MoRu<sub>3</sub> (P6<sub>3</sub>/mmc, No. 194); DFT (PBEsol); shear modulus G: 183 GPa; E: 463 GPa
CuZn<sub>2</sub>AlSe<sub>4</sub> (I-42m, No. 121), H<sub>i</sub> defect; r2SCAN, against HSE06's band edges; donor energy level below the bottom of the conduction band: 0.96 eV; deepest defect energy level (above the VBM or below the CBM, whichever is closer): 0.96 eV; acceptor level above the VBM: 1.29 eV; ΔE<sub>form</sub>(H_i, q = +1) at the VBM: 0.86 eV
LaCuSe<sub>2</sub> (P2<sub>1</sub>/c, No. 14); r2SCAN meta-GGA; compression modulus: 63 GPa
Mg<sub>6</sub>AuIn<sub>3</sub> (P4/mmm, No. 123); r2SCAN meta-GGA; shear modulus G: 15 GPa; E: 40 GPa
Cu<sub>2</sub>GaTe<sub>3</sub> (Cc, No. 9), (021) surface plane; r2SCAN meta-GGA; surface energy σ: 0.47 J/m^2
TaV<sub>5</sub>C<sub>4</sub> (C2/m, No. 12); r2SCAN meta-GGA; formation energy: -0.53 eV atom⁻¹
CrWO<sub>4</sub> (Cmmm, No. 65); r2SCAN meta-GGA; maximum local moment m<sub>max</sub>: 2.36 μ_B; volume magnetization μ<sub>0M</sub>: 0.00 T; E(lowest non-FM order) − E(FM): -40 meV per magnetic atom
Ti2FeRu3Rh2B2 (P2/m); r2SCAN meta-GGA; maximum local moment m<sub>max</sub>: 3.32 μ_B; volume magnetization μ<sub>0M</sub>: 0.03 T; absolute value of the spin polarization at E<sub>F</sub>: 6 %; E(lowest non-FM order) − E(FM): -26 meV per magnetic atom [experimental value: Ti2FeRu3Rh2B2 (P4/mbm): saturation moment per atom 0.17 μB (5 K, at 7 T)]
L12 lanthanum tristannide; r2SCAN+rVV10; elongation of the equilibrium crystal shape: 1; equilibrium morphology flatness: 1; fractional area of the dominant set of symmetry-equivalent faces on the Wulff polyhedron: 53 %; surface energy weighted by Wulff facet area fractions: 0.751 J/m^2; formation energy of a 5 nm nanoparticle: -0.450 eV atom⁻¹; sphericity (Wulff construction): 0.94
CrTiN2 (R-3m), (10-14) surface; r2SCAN+rVV10; surface energy σ: 1.81 J/m^2
ZrCoSn (P-62m, No. 189); r2SCAN meta-GGA; ρ: 8.44 g/cm3; energy above the convex hull of competing phases: 20 meV atom⁻¹; cohesive energy per atom: 5.00 eV atom⁻¹; density of states at the Fermi level: 0.22 per eV per atom
Bi<sub>2</sub>OS<sub>2</sub> (P4/nmm, No. 129); HSE06 hybrid DFT; calculated energy gap: 1.28 eV [experimental value: optical gap 0.99 eV (from a Tauc plot that assumes a direct transition, at an unstated temperature, by diffuse reflectance, on a powder)]